Computed values

HfSnS4 (Pmmn) by PBE => formation energy per atom -0.86 eV atom⁻¹
HfTa₂Nb₂C₅ (hafnium tantalum niobium carbide) (Imm2, orthorhombic) by LDA (remark: doubtful: it includes the strain energy of another functional's geometry) => formation energy per atom -0.73 eV atom⁻¹
ScB₄As₅ (R3m, rhombohedral) by SevenNet-l3i5 (machine-learned potential) => formation energy per atom -0.11 eV atom⁻¹
Mo₃SnS₈ (molybdenum tin sulfide) (Imm2, orthorhombic) by PBE+D3(BJ) => formation energy per atom -0.67 eV atom⁻¹
GeScGaTe4 (R3m) by rev-vdW-DF2 => formation energy per atom -0.51 eV atom⁻¹
In₄PSb₃ (Pmm2, orthorhombic) by PBEsol => formation energy per atom -0.08 eV atom⁻¹
InAl2BN4 (Cm) by MACE-MPA-0 (machine-learned potential) => formation energy per atom -0.71 eV atom⁻¹
L12 GaFe₃ by SevenNet-l3i5 (machine-learned potential) => formation energy per atom -0.21 eV atom⁻¹
Al₂NP (R3m, rhombohedral) by SevenNet-0 (machine-learned potential) => formation energy per atom -0.73 eV atom⁻¹
Heusler Co₂MnSi (Fm-3m, cubic) by PBEsol => formation energy per atom -0.49 eV atom⁻¹; vs experiment: formation enthalpy -169 kJ/mol (at 298 K, by direct synthesis calorimetry)
Na2TaNbO6 (Pmm2) by PBE => formation energy per atom -2.59 eV atom⁻¹
ScInAlN₃ (scandium indium aluminum nitride) (P-3m1, trigonal), ordered P-3m1 structure with 17% unlike-atom pairs by PET-OMAD-S (machine-learned potential) => formation energy per atom -1.01 eV atom⁻¹
SnInPBr (R3m, rhombohedral) by r2SCAN+rVV10 (remark: doubtful: it includes the strain energy of another functional's geometry) => formation energy per atom -0.35 eV atom⁻¹
Cu₃Sn₄O₁₂ (copper tin oxide) (Im-3, cubic) by r²SCAN => formation energy per atom -1.39 eV atom⁻¹
AgCu₂Ge (silver copper germanide) (Pm, monoclinic) by TPSS (remark: doubtful: it includes the strain energy of another functional's geometry) => formation energy per atom 0.06 eV atom⁻¹
La₂BiAlO₆ (lanthanum bismuth aluminum oxide) (C2/m, monoclinic) by LDA => formation energy per atom -3.07 eV atom⁻¹
KFeBO3 (P212121) by PBE+U => formation energy per atom -2.25 eV atom⁻¹
NiAuSn8 (C222) by PBE (remark: doubtful: it includes the strain energy of another functional's geometry) => formation energy per atom -0.07 eV atom⁻¹
Mn-Fe-Co compound MnFeCo₆ (P4/mmm, tetragonal) by SevenNet-0 (machine-learned potential) => formation energy per atom -0.01 eV atom⁻¹
Pt2CdCoO4 (P2/m) by r²SCAN (remark: doubtful: it includes the strain energy of another functional's geometry) => formation energy per atom -0.79 eV atom⁻¹
Bi2VSbO8 (I-4) by PBEsol => formation energy per atom -1.70 eV atom⁻¹
ScInAl₂N₄ (scandium indium aluminum nitride) (P2/m, monoclinic) by PET-OMat-S (machine-learned potential) => formation energy per atom -0.94 eV atom⁻¹
Na₃AsSe₄ (P-42₁c, tetragonal) by PBE (remark: doubtful: it includes the strain energy of another functional's geometry) => formation energy per atom -0.69 eV atom⁻¹
SnGe₃Se₄ (C2/m, monoclinic) by PET-OMAD-S (machine-learned potential) => formation energy per atom -0.28 eV atom⁻¹
In₂TeS (R-3m, rhombohedral) by PBEsol => formation energy per atom -0.34 eV atom⁻¹
Ga₃Al₅N₈ (gallium aluminum nitride) (P3m1, trigonal), ordered P3m1 structure with 38% unlike-atom pairs by r²SCAN (remark: doubtful: it includes the strain energy of another functional's geometry) => formation energy per atom -1.30 eV atom⁻¹
CoFe (Cmme) by PET-OMat-S (machine-learned potential) => formation energy per atom 0.01 eV atom⁻¹
HfTaAlC (hafnium tantalum aluminum carbide) (P-3m1, trigonal) by PET-OMat-S (machine-learned potential) => formation energy per atom -0.63 eV atom⁻¹
TiHf₂CN₂ (Pm, monoclinic) by PBEsol => formation energy per atom -1.67 eV atom⁻¹
RhCuAl2 (Fm-3m) by MACE-MPA-0 (machine-learned potential) => formation energy per atom -0.64 eV atom⁻¹
W₃ZrSe₈ (tungsten zirconium selenide) (P-6m2, hexagonal) by LDA (remark: doubtful: it includes the strain energy of another functional's geometry) => formation energy per atom -0.70 eV atom⁻¹
K₂Bi₄S₇ (potassium bismuth sulfide) (C2/c, monoclinic) by MS2 (remark: doubtful: it includes the strain energy of another functional's geometry) => formation energy per atom -0.61 eV atom⁻¹